DFT results

With DFT (r2SCAN), we obtain for Ho2O2Te (I4/mmm) a mean atomic volume of 18.8 Å3/atom.
With hybrid DFT (HSE06), we obtain for NaTeF₅ (Pbcm) a calculated bandgap energy of 6.59 eV.
Calculations on MgZnTeSe (R3m) with r2SCAN+rVV10 yield a ΔH_f of -0.97 eV per atom.
With DFT (r2SCAN), we obtain for alpha-BaAlF₅ a mean atomic volume of 13.4 Å3/atom. When it is measured, the volume is 13.55 Å³/atom (diffraction).
With diffusion Monte Carlo on cohesion (with LDA's fixed nodes), we obtain for α-B₂O₃ an atomisation energy per atom calculated with diffusion QMC of 6.68 eV per atom. Experimentally, it has a cohesive energy of 6.4718 eV per atom (hexagonal, 0 K).
Calculations on YAgTe₂ (P-42₁m) with the Wannier-Mott model (on r2SCAN's masses and permittivity) (remark: by the Wannier-Mott model) yield a calculated E_b of the optical-gap exciton of 0.03 eV.
Calculations on CeFe₂Al₁₀ (Cmcm) with DFT (r2SCAN) yield a shear modulus of 80 GPa and an elastic modulus (E) of 188 GPa.
Calculations on SeF₆ (R-3) with hybrid DFT (HSE06) yield a calculated minimum direct band gap of 7.19 eV.
Calculations on Hf₄Ni₃P₈ (P-4m2) with DFT (r2SCAN) yield a K_0 of 162 GPa.
Calculations on MgZnSi₂P₄ (I-4) with AFQMC on cohesion (against r2SCAN) yield an auxiliary-field quantum Monte Carlo correction to the cohesive energy of 0.05 eV per atom.
With DFT (r2SCAN), we obtain for C15 CaNi₂ (Fd-3m) a ρ of 5.80 g cm⁻³, a signed distance to the hull of all other phases (positive above) of -4 meV atom⁻¹, a cohesive energy of 3.92 eV per atom and a density of states at the Fermi level of 0.74 per eV per atom.
Calculations on tetragonal Mn₂RhSn (I-4m2) with PBEsol+DMFT at 600 K with a fixed double counting, paramagnetic yield an energy gap from paramagnetic DMFT of 0.0 eV, a largest unscreened (instantaneous) local moment along one axis within DMFT of 3.77 Bohr magnetons and a DMFT long-time local moment along one axis in the paramagnetic state, maximum over sites of 3.63 Bohr magnetons.
Calculations on TaCo₃ (R-3m) with DFT-PBEsol yield a shear modulus of 142 GPa and an elastic modulus (E) of 363 GPa.
With AMSET (on r2SCAN's bands), we obtain for HgTeO₃ (P-1) an electron mobility (μ_e) of the cell's absorber of 7.9 cm² V⁻¹ s⁻¹ and a hole mobility μ_p in the solar cell of 3.5 cm² V⁻¹ s⁻¹.
Calculations on a (10-1)-oriented MnAlB surface (C2/m) with DFT (r2SCAN) yield a work function Φ of 4.82 eV.
With r2SCAN+rVV10, we obtain for a (211)-oriented Hg₃Se₂Cl₂ surface (I2₁3) a specific surface energy of 0.44 J m-2.
Calculations on In₄Sb₃P (Pmm2) with hybrid DFT (HSE06) yield a ΔH_f of -0.23 eV per atom.
With DFT (r2SCAN), we obtain for V₂Mn₃Ga (Cmmm) a maximum magnetic moment on an individual atom of 3.16 Bohr magnetons, a net magnetization of 0.59 T and an abs(P(E_F)) of 39 %.
With DFT (r2SCAN), we obtain for La₁₂Ni₅Bi (Immm) a ρ of 6.80 g cm⁻³, a signed distance to the hull of all other phases (positive above) of 16 meV atom⁻¹, a cohesive energy of 4.36 eV per atom and a density of states at the Fermi level of 0.91 per eV per atom.
With PBEsol+DMFT at 600 K with a fixed double counting, we obtain for RbV₅Se₈ (C2/m) a magnetic-ion PDOS normalized to the total DOS at the poorer DMFT gap edge (0 when the gap is absent or determined by a wide band) of 0.00 %.
Calculations on LiTeO2Br (P21/m) with diffusion Monte Carlo on cohesion (with LDA's fixed nodes, against r2SCAN) yield a DMC correction to the cohesive energy of -0.09 eV per atom.
With PBEsol+DMFT at 600 K with a fixed double counting, paramagnetic, we obtain for Mn₂SiB₂ (P4/mbm) an energy gap from paramagnetic DMFT of 0.0 eV, a mass enhancement m*/m from DFT+DMFT of 2.84, a DMFT Sommerfeld coefficient per mole of formula units of 53.9 mJ/(mol K²), a largest unscreened (instantaneous) local moment along one axis within DMFT of 2.09 Bohr magnetons and a long-time μ_loc (DMFT) of 1.04 Bohr magnetons.
Calculations on YF₃ (Pm-3m) with hybrid DFT (HSE06) yield a calculated minimum direct band gap of 9.70 eV.
Calculations on ScTi₃N₄ (Cmmm) with r2SCAN+DMFT at 600 K, paramagnetic yield a mass enhancement m*/m from DFT+DMFT of 1.18, a DMFT Sommerfeld coefficient per mole of formula units of 8.3 mJ/(mol K²), a DMFT instantaneous local magnetic moment of 1.409 Bohr magnetons, a long-time μ_loc (DMFT) of 0.09 Bohr magnetons and an energy gap from paramagnetic DMFT of 0.0 eV.